Simulation summary

Compound; Case; measured; Functional; Electron-phonon coupling constant λ; Mean free path of electrons at 300 K [nm]
RuB2-type osmium diboride; ε_biax = +2% in the (001) plane; unstrained OsB2 (orthorhombic, Pmmn): electron–phonon coupling constant = 0.41 (ceramic, by McMillan's formula, heat capacity and Tc); DFT (r2SCAN); 0.582; 5.351